DFT results

CuSnF6 (space group P-1) was studied in HSE06, where its a-axis length equals 5.233 Å, its lattice parameter b equals 5.331 Å, its cell length c equals 5.458 Å, its crystal density equals 4.310 g/cm3, its average nearest-neighbor distance equals 1.941 Å and its average distance from Sn to its 6 nearest neighbors equals 1.977 Å.
HfPtS4 (space group P-3m1) was studied in r2SCAN+D3(BJ), where its a-axis length equals 3.576 Å and its cell length c equals 11.10 Å.
The point defect Ta_W in CaWO4 (space group I41/amd) (substitution level 1/6) was studied in HSE06, where its a-axis length equals 7.403 Å, its cell length c equals 6.712 Å, its ⟨dNN⟩ (dopant site, 4-fold coordination) equals 1.842 Å and its volume change per atom equals 0.877 %.
Experiment gives CeIrSb (Pnma) a = 7.351, b = 4.574, c = 7.935 Å (orthorhombic epsilon-TiNiSi type, powder, on the paper's own axes). Within r²SCAN, CeIrSb (space group Pnma) is found to have an a-axis length of 7.287 Å, a lattice parameter b of 4.576 Å and a cell length c of 7.913 Å.
Within r²SCAN, the point defect B_C in NbCrGaC (space group P63mc) (substitution level 1/8) is found to have an a-axis length of 3.033 Å, a cell length c of 12.84 Å, a ⟨dNN⟩ (dopant site, 6-fold coordination) of 2.123 Å and a volume change per atom of 0.352 %.
Within r2SCAN+D3(BJ), PtSTe (space group Pm) is found to have an a-axis length of 6.550 Å, a lattice parameter b of 3.783 Å and a cell length c of 10.63 Å.
The point defect Cd_Zn (next to 4 Ca and 4 La) in CaLa2Zn3 (space group P4/mmm) (substitution level 1/12) was studied in r²SCAN, where its a-axis length equals 3.740 Å, its cell length c equals 11.20 Å, its ⟨dNN⟩ (dopant site, 8-fold coordination) equals 3.314 Å and its volume change per atom equals 0.620 %.
Within r²SCAN, MoPt2Cu (space group Cmmm) is found to have an a-axis length of 3.901 Å, a lattice parameter b of 3.908 Å, a cell length c of 7.494 Å, a crystal density of 15.98 g/cm3, an average nearest-neighbor distance of 2.687 Å and an average distance from Mo to its 12 nearest neighbors of 2.748 Å.
Sn4Si4CGe7 (space group Cm) was studied in r²SCAN, where its a-axis length equals 27.36 Å, its lattice parameter b equals 4.001 Å, its cell length c equals 6.970 Å and its β (conventional cell) equals 104.6 deg.
Within r²SCAN, ordered Mg0.5Zn0.5O (space group I41/amd) is found to have an a-axis length of 4.228 Å, a cell length c of 8.517 Å, a crystal density of 5.309 g/cm3, an average nearest-neighbor distance of 2.096 Å and a minimum interatomic distance of 2.090 Å.
Within r²SCAN, the point defect Mn_Cu in Ca2Pt3Cu (space group R-3m) (substitution level 1/4) is found to have an a-axis length of 5.508 Å, a cell length c of 12.46 Å, a ⟨dNN⟩ (dopant site, 6-fold coordination) of 2.612 Å and a volume change per atom of 0.931 %.
Within r²SCAN, Sr4Te3 (space group C2/m) is found to have an a-axis length of 8.094 Å, a lattice parameter b of 4.678 Å, a cell length c of 15.56 Å, a crystal density of 4.198 g/cm3, an average nearest-neighbor distance of 3.335 Å and an average distance from Te to its 6 nearest neighbors of 3.338 Å.
Within r²SCAN, the point defect Hg_Ag in AgCu2PS4 (space group Pmn21) (substitution level 1/4) is found to have an a-axis length of 7.792 Å, a lattice parameter b of 6.223 Å, a cell length c of 6.181 Å, a ⟨dNN⟩ (dopant site, 4-fold coordination) of 2.759 Å and a volume change per atom of 1.452 %.
Ag2CdSiSTe3 (space group P1) was studied in HSE06, where its a-axis length equals 7.499 Å, its lattice parameter b equals 7.522 Å, its cell length c equals 8.709 Å, its crystal density equals 5.482 g/cm3, its average nearest-neighbor distance equals 2.465 Å and its average nearest-neighbor distance for sulfur atoms equals 2.142 Å.
Within r²SCAN, Fe substituting for Mg in Mg2InCr3S8 (space group R-3m) (1 in 4) (remark: not the ground state) is found to have an a-axis length of 7.241 Å, a cell length c of 18.04 Å, a ⟨dNN⟩ (dopant site, 4-fold coordination) of 2.354 Å and a volume change per atom of -1.209 %.
Within r²SCAN, TaVWMo (space group Cmmm) is found to have an a-axis length of 6.298 Å, a lattice parameter b of 12.59 Å, a cell length c of 3.157 Å, a crystal density of 13.57 g/cm3, an average nearest-neighbor distance of 2.701 Å and an average distance from V to its 8 nearest neighbors of 2.707 Å.
Within r²SCAN, the point defect W_Ti in TiCuAl2 (space group Cm) (substitution level 1/9) is found to have an a-axis length of 4.838 Å, a lattice parameter b of 2.796 Å, a cell length c of 8.989 Å, a ⟨dNN⟩ (dopant site, 12-fold coordination) of 2.756 Å and a volume change per atom of -0.275 %.
The point defect Cr_Pt in HfZrPtSe6 (space group Cm) (16.7% Cr-doped) was studied in r2SCAN+rVV10, where its a-axis length equals 14.13 Å, its lattice parameter b equals 3.736 Å, its cell length c equals 8.609 Å, its ⟨dNN⟩ (dopant site, 6-fold coordination) equals 2.559 Å and its volume change per atom equals -0.147 %.
Within r²SCAN, the point defect Cd_Tl in Pd2TlSe3 (space group P-3m1) (substitution level 1/6) is found to have an a-axis length of 7.443 Å, a cell length c of 5.709 Å, a ⟨dNN⟩ (dopant site, 6-fold coordination) of 2.949 Å and a volume change per atom of -3.680 %.
Within r²SCAN, the point defect Mo_V in A-site-ordered perovskite CaPd3V4O12 (substitution level 1/8) is found to have an a-axis length of 7.427 Å, a ⟨dNN⟩ (dopant site, 6-fold coordination) of 1.947 Å and a volume change per atom of 1.529 %.
Within r²SCAN, the point defect Y_La (next to 3 As and 3 Se) in La8As4PSe3 (space group R-3m) (substitution level 1/16) is found to have an a-axis length of 8.667 Å, a cell length c of 21.20 Å, a ⟨dNN⟩ (dopant site, 6-fold coordination) of 2.980 Å and a volume change per atom of -1.031 %.
Within r²SCAN, La3Co (space group Pnma) is found to have an a-axis length of 6.964 Å, a lattice parameter b of 9.943 Å, a cell length c of 6.854 Å, a crystal density of 6.657 g/cm3, an average nearest-neighbor distance of 2.570 Å and a minimum interatomic distance of 2.346 Å.
Hf6Sn2Ge (space group P-62m) was studied in r²SCAN, where its a-axis length equals 7.579 Å, its cell length c equals 3.806 Å, its crystal density equals 12.11 g/cm3, its average nearest-neighbor distance equals 2.829 Å and its average distance from Hf to its 11 nearest neighbors equals 3.113 Å.
Within r²SCAN, YInAl2N4 (space group I-4) is found to have an a-axis length of 4.845 Å and a cell length c of 9.018 Å.
Within HSE06, ordered Ga0.5Al0.5P (space group P2/m) is found to have an a-axis length of 6.679 Å, a lattice parameter b of 3.858 Å, a cell length c of 6.843 Å, a crystal density of 3.159 g/cm3, an average nearest-neighbor distance of 2.297 Å and a β (conventional cell) of 109.0 deg.
Within PBEsol, a film, in (11-20) orientation, of Mg2Pd3Sb (thickness ≈ 9 Å, indices referred to the ordered cell) is found to have an a-axis length of 5.518 Å, a lattice parameter b of 7.846 Å, an average nearest-neighbor distance of 2.674 Å and a thickness excluding van der Waals radii of 7.021 Å.
Within r²SCAN, the point defect Ge_Sn in stannite Cu2HgSnSe4 (substitution level 1/4) is found to have an a-axis length of 5.851 Å, a cell length c of 11.37 Å, a ⟨dNN⟩ (dopant site, 4-fold coordination) of 2.429 Å and a volume change per atom of -1.481 %.
SrBi2S6 (space group P-31m) was studied in HSE06, where its a-axis length equals 6.644 Å, its cell length c equals 6.579 Å, its crystal density equals 4.609 g/cm3, its average nearest-neighbor distance equals 2.646 Å and its average distance from Bi to its 6 nearest neighbors equals 2.596 Å.
Cd2Hg5Te7 (space group I-4m2) was studied in r²SCAN, where its a-axis length equals 4.652 Å and its cell length c equals 45.87 Å.
Within r²SCAN, Ba2TiSnO6 (space group Amm2) is found to have an a-axis length of 8.070 Å, a lattice parameter b of 5.795 Å and a cell length c of 5.821 Å.
Within r²SCAN, CoNi4Si10 (space group C2/m) is found to have an a-axis length of 6.565 Å, a lattice parameter b of 3.790 Å and a cell length c of 15.62 Å.
The point defect Mn_Fe in Ti2FeIr (space group P4/mmm) (substitution level 1/8) was studied in PBEsol, where its a-axis length equals 2.984 Å, its cell length c equals 6.098 Å, its ⟨dNN⟩ (dopant site, 8-fold coordination) equals 2.543 Å and its volume change per atom equals -0.081 %.